Simulation summary

According to DFT-LDA, RuPdNi₂Ge₄ [#6] ((001) in-plane biaxial strain of +1.5%, no out-of-plane cell relaxation) has an electronic density of states near the Fermi level (within about 0.2 eV) of 0.392 states/eV per atom.

According to PET-OMat-S (machine-learned potential), VTaNbC3 [P3m1] (remark: without LO-TO splitting) has a highest optical phonon frequency at Γ of 633 cm-1.

According to DFT (PBE), Sr3NbRu2O9 [Cmmm] (-1% biaxial strain in the (001) plane) has a magnetization M of 0.2 Bohr magnetons per atom.

According to PBE+U, EuMnSe₂ [#62] has a calculated gap between occupied and unoccupied bands at the sampled k-points (may overestimate the band gap, reported as 0 below 0.1 eV) of 1.34 eV.

According to DFT (PBEsol), ordered Ge₀.₅Si₀.₅C [#186] has a volume of 11 Å³ per atom.

According to CHGNet 0.3.0 (machine-learned potential), ReMoO₆ [#123] has a lowest optical-branch frequency at the BZ center (negative for an imaginary mode) of -40.65 cm-1.

When HgV2P4O14 (P-1) is measured, the volume is 12.29 Å³/atom (diffraction). At the DFT (PBE) level, HgV₂P₄O₁₄ [#2] shows a volume of 13 Å³ per atom.

At the r²SCAN+rVV10 level, a sheet of MoSe₂ (molybdenum diselenide) (ε_biax = +0.5% in plane) shows an electron affinity of 3.9 eV.

At the PET-MAD-S 1.6 (machine-learned potential) level, PdAuSn₆Bi₂ [#3] ((100) plane strained biaxially by +1.2%) shows a volume of 26 Å³ per atom.

According to PET-OMat-S (machine-learned potential), Hf₄Ta₃ [#44] has a lowest optical-branch frequency at the BZ center (negative for an imaginary mode) of -52.17 cm-1.

According to DFT (PBE), ordered Sn₁.₂₅Si₀.₇₅C [#6] has a density ρ of 5.336 g/cm3, a mean NN distance of 2.047 Å, a unit-cell edge length a of 6.593 Å, a cell parameter along the b axis of 3.733 Å, a unit-cell parameter c of 9.180 Å and an interaxial angle β in the conventional cell of 91.30 °.

According to DFT (PBE), Sr₂TiZrO₆ [#87] has a calculated smallest valence-to-conduction band gap at the same k-point of 2.775 eV.